Calculated properties

Task: estimate the r2SCAN result for cubic Rb₂CsIrO₆ [Fm3̄m, No. 225] (remark: doubtful: two programs disagree under PBEsol).
Answer: optical absorption threshold at 10 per micron 1.595 eV, reflectivity at 589 nm 64.14 %, index of refraction at 589 nm 1.721, extinction coefficient at 589 nm 3.435, index of refraction at 193 nm 2.952 and extinction coefficient at 193 nm 0.955

Q: What does HSE06 give for Ga3AlN4 [P-43m] (+1.6% uniaxial strain along [001], other dimensions held)?
A: The calculated minimum vertical band gap is 3.486 eV.
Experiment gives Ga3AlN4 (alloy, P63mc) a band gap of 3.95 eV (film, 106 nm, 300 K, spectroscopic ellipsometry).

Q: What does r²SCAN+rVV10 give for trigonal Ge₂NiF₆ [P3̄, No. 147]?
A: The net magnetization is 0.22 μ_B/atom.

Q: What does HISS give for cubic Mg₂Sc₆N [Fm3̄m, No. 225]?
A: The bulk modulus B is 66 GPa.

Task: estimate the LDA result for MgHfAg2 [Fm-3m].
Answer: formation energy per atom -0.15 eV atom⁻¹

Q: What does PBEsol give for Sb3AsN4O4 [P1]?
A: The orientationally averaged effective hole mass (harmonic average) is 2.356 mₑ, the Hill-averaged shear modulus GH is 12.34 GPa, the modulus of elasticity (Hill average) is 31.62 GPa, the frequency of the highest optical mode at Γ in the computed cell is 887.6 cm^-1, the mixing energy relative to SbNO and AsNO in the Cc structure is -0.955 meV atom⁻¹ and the Poisson's ratio (Hill) is 0.281.

Q: What does PET-MAD-S 1.6 (machine-learned potential) give for monoclinic PdPt₃Ge₄ [Pm, No. 6]?
A: The Hill-averaged shear modulus GH is 49.90 GPa, the modulus of elasticity (Hill average) is 133.2 GPa, the frequency of the highest optical mode at Γ in the computed cell is 236.1 cm^-1, the mixing energy relative to PtGe and PdGe in the Pnma structure is -10.94 meV atom⁻¹, the Poisson's ratio (Hill) is 0.334 and the polycrystalline P-wave velocity is 4.013 km s⁻¹.

Task: estimate the PET-OMAD-S (machine-learned potential) result for triclinic CaCd₂Al₂Se₆ [P1, No. 1].
Answer: lowest optical phonon frequency at Γ (imaginary shown as negative) 40.26 cm^-1

Task: estimate the MACE-MPA-0 (machine-learned potential) result for orthorhombic ZnSiN2 [Pna21] (+1% biaxial strain in the (001) plane).
Answer: average volume per atom 10.8 A^3/atom

Q: What does AM05 give for tetragonal Pt₂AgGa [P4/mmm, No. 123]?
A: The electronic density of states near the Fermi level (within about 0.4 eV) is 0.251 states/eV per atom.

Task: estimate the DD-r²SCANH result for monoclinic Cs₆H₄IBr [C2/m, No. 12].
Answer: calculated energy band gap 5.25 eV

Task: estimate the PBEsol+D3(BJ) result for KGaGeSe3S [P1].
Answer: electron effective mass 0.68 mₑ

Q: What does MS1 give for MnIrBr6 [R-3]?
A: The net magnetization is 0.00 μ_B/atom.

Task: estimate the PBEsol result for tetragonal InPtAl₅ [P4/mmm, No. 123].
Answer: formation energy per atom -0.24 eV atom⁻¹

Task: estimate the PBEsol result for rhombohedral Ba₂CuZn [R3m, No. 160] (at 1.5 GPa).
Answer: average volume per atom 32.4 A^3/atom

Q: What does SevenNet-l3i5 (machine-learned potential) give for orthorhombic Pd₆Pt₂Ag [Immm, No. 71]?
A: The vt (polycrystal) is 1.916 km s⁻¹ and the elastic Debye temperature θD is 256.6 K.

Q: What does r2SCAN give for V5Pt [Cmmm] (remark: without LO-TO splitting)?
A: The highest optical phonon frequency at Γ is 299 cm^-1.

Task: estimate the r2SCAN result for rhombohedral Zn₂ScGa₃O₈ [R3̄m, No. 166].
Answer: electron effective mass 0.28 mₑ

Q: What does LDA give for hexagonal BaCdOSe [P6₃mc, No. 186] (+0.75% biaxial strain parallel to (0001))?
A: The calculated energy band gap is 1.53 eV.

Task: estimate the MACE-MPA-0 (machine-learned potential) result for TiNb5W2Al4 [I4mm].
Answer: average volume per atom 16.7 A^3/atom

Q: What does HSE06 give for Sr2CuZnO4 [P4/mmm] (on the lattice of Ba2CuZnO4)?
A: The electronic density of states near the Fermi level (within about 0.2 eV) is 0.073 states/eV per atom.

Task: estimate the LDA result for rhombohedral ordered In₀.₅Al₀.₅P₀.₇₅Sb₀.₂₅ [R3m, No. 160] (+2% biaxial strain parallel to (112̄0)) (remark: without LO-TO splitting).
Answer: highest optical phonon frequency at Γ 420 cm^-1

Task: estimate the optPBE-vdW result for Ga2SeTe2 [R-3m] (remark: without LO-TO splitting).
Answer: highest optical phonon frequency at Γ 160 cm^-1

Task: estimate the PBEsol result for ferroelectric LiTaO3 [R3c] (-1.5% uniaxial strain along [0001]) (remark: without LO-TO splitting).
Answer: highest optical phonon frequency at Γ 909 cm^-1

Task: estimate the r2SCAN result for rhombohedral BeZn₄Se₅ [R3m, No. 160].
Answer: formation energy per atom -0.84 eV atom⁻¹

Task: estimate the PBEsol result for Ca2Co4B4ON [Cmmm] (+2.4% uniaxial strain along [100], other dimensions held) (remark: without LO-TO splitting).
Answer: highest optical phonon frequency at Γ 1183 cm^-1

Task: estimate the HSE06 result for cubic MnCo₂Sn [Fm3̄m, No. 225] (under uniaxial strain of +1.5% in the [110] direction) (remark: doubtful).
Answer: lowest optical phonon frequency at Γ (imaginary shown as negative) 147.2 cm^-1

Task: estimate the r2SCAN result for La2W4SiGe3C2 [I4mm].
Answer: ρ 10.55 g cm⁻³, ⟨dNN⟩ 2.354 angstrom, a-axis lattice constant 6.001 angstrom, unit-cell parameter c 11.21 angstrom, mean interatomic distance between silicon and its 5 nearest neighbouring atoms 2.560 angstrom and mean interatomic distance between germanium and its 5 nearest neighbouring atoms 2.619 angstrom

Q: What does HSE06 give for trigonal SrCa₂S₃ [P3̄m1, No. 164]?
A: The calculated minimum vertical band gap is 4.175 eV.

Q: What does PET-OMat-S (machine-learned potential) give for RbAuS [Cmcm] (remark: doubtful: it relaxed to a cell whose proportions differ from the given one's by over 8%)?
A: The average κL at 300 K is 0.630 W/(m·K) and the κl,avg (300 K, no isotope scattering) is 0.631 W/(m·K).

Task: estimate the revM06 result for orthorhombic Al₃N₂P [Imm2, No. 44] (+1.6% equibiaxial strain in (001), other strain components zero).
Answer: calculated minimum vertical band gap 2.185 eV

Q: What does PET-OMAD-S (machine-learned potential) give for FeB-type hafnium monoboride [Pnma, No. 62]?
A: The bulk modulus B is 176 GPa.